How well do first-principles methods describe Si2NCl5 (P21/c)?

Volume. Calculations give 25.54 Å³/atom with r²SCAN+rVV10. In the lab it is 27.38 Å³/atom (diffraction).